Computed values

formula; space group; case; method; remark; result; experimental value
W₂Mo₂SeTe₇; P3m1; -1% uniaxial strain along [1-100]; GW (G₀W₀@r²SCAN); -; theoretical direct gap Eg,dir 0.886 eV; -
Ba₂Ni₃O₈; C2/m; -; PET-OMat-S+D3(BJ) (machine-learned potential); -; wavenumber of the lowest-lying optical phonon at the Brillouin zone centre (negative if imaginary) -242.9 cm^-1; -
D022 VPt₃; -; spins alternating (110) planes; GGA-PBEsol; -; net magnetization 0.00 μB/atom; VPt3 (I4/mmm): saturation moment per atom = 0.025 μB (4.2 K, high-field magnetization to 150 kOe)
CuScSeTe; R3m; -1.5% uniaxial strain along [11-20]; DFT-LDA; doubtful: the gap is so narrow that the bands may be crossed or inverted; theoretical energy gap 0.04 eV; -
y-yttrium disilicate; -; -0.5% biaxial strain in the (010) plane; r²SCAN; -; theoretical direct gap Eg,dir 6.113 eV; -
C12H8AgN5O3; C2; -; HSE06+D3(BJ); doubtful; average electron effective mass 2.90 m_0; -
Ga₃Al₂AsNP₃; C222₁; +1.5% biaxial strain in the (001) plane, other dimensions held; GGA-PBEsol; -; "E(ε) − E(0) 5.195 meV per atom; direction-averaged in-plane stress σip (positive for tension) 2.986 GPa"; -
RuCu₄Al₂; I4mm; -; r²SCAN; -; volume 12.9 Å^3/atom; -
Pd2GaS3; Cm; -; MACE-MPA-0 (machine-learned potential); -; volume 19.4 Å^3/atom; -
AgCuF6; P312; +3.6% shear strain between [1-100] and [0001]; r²SCAN; -; "average nearest-neighbour interatomic distance 1.899 Å; distance from copper to the closest atom in its first coordination shell 1.875 Å"; -
Sn₄PbSiN₂; P2/m; -; WC; -; N(E) within ~0.2 eV of EF 0.408 states/eV per atom; -
AlBiS; Cmc2₁; -2% biaxial strain in the (001) plane; HSE; -; theoretical energy gap 0.00 eV; -
HgPbZn₂S₃Se; Cm; -; HSE; -; average distance from the Pb site to its 4 nearest neighbors 2.887 Å; -
nickel; Fm3̄m; -1.5% uniaxial strain along [111]; OFR2; -; "N(E) within ~0.2 eV of EF 1.467 states/eV per atom; ⟨vF⟩ 3.050 10⁵ m/s; spin polarization near EF -78.23 %; largest local spin magnetic moment μ_spin 0.671 μ_B; E(ε) − E(0) 2.683 meV per atom; uniaxial tensile stress (negative in compression) -5.567 GPa"; unstrained Ni (Fm-3m): ordered moment = 0.62 μB (for Ni, neutron scattering)
alpha-NbO2; I41/a; +2.4% shear strain between [001] and [110]; GGA-PBEsol; -; "E(ε) − E(0) 1.780 meV per atom; shearing stress (τ) 2.027 GPa"; -
Eu₂PBr; R3̄m; -; GGA-PBEsol; -; "⟨vF⟩ 0.486 10⁵ m/s; spin polarization near EF 95.21 %; largest local spin magnetic moment μ_spin 6.561 μ_B"; -